Computed values

ZrOSe (#115) | PET-MAD-S 1.6 (machine-learned potential) | volume: 22.3 Å³ per atom
Y3C2Br (#164), -1.5% biaxial strain in the (0001) plane | DFT-LDA | volume: 18.1 Å³ per atom
TaVO5 (Pm), at 3 GPa | GGA-PBEsol | volume: 11.9 Å³ per atom [expt.: TaVO5 (Pnma) at ambient pressure: volume 16.19 Å³/atom (diffraction)]
BTaC2 (#186) | PET-OMat-S (machine-learned potential) | volume: 10.8 Å³ per atom
wurtzite MgS | GGA-PBE | volume: 23.0 Å³ per atom [expt.: MgS (Fm-3m): volume 17.61 Å³/atom (diffraction)]
Hf2P (P-62m), +3% biaxial strain in the (0001) plane | GGA-PBEsol | volume: 17.8 Å³ per atom
CuBiH4 (#65) | PBE+D3(BJ) | volume: 11.0 Å³ per atom
RuNi3Si8 (#166) | GGA-PBE | volume: 13.8 Å³ per atom
CaZn5O6 (P3m1) | rigid-ion Morse (force field) | volume: 12.6 Å³ per atom
ZB GaAs | GGA-PBE | volume: 23.7 Å³ per atom [expt.: volume 22.59 Å³/atom (diffraction)]
In4Ga2PAs5 (#5), +1.5% biaxial strain in the (001) plane | GGA-PBE | volume: 27.7 Å³ per atom
8H-ZnS, -1% biaxial strain in the (0001) plane | Stillinger-Weber (force field) | volume: 19.6 Å³ per atom [expt.: unstrained ZnS (8-layer polytype, P63mc): volume 19.71 Å³/atom (diffraction)]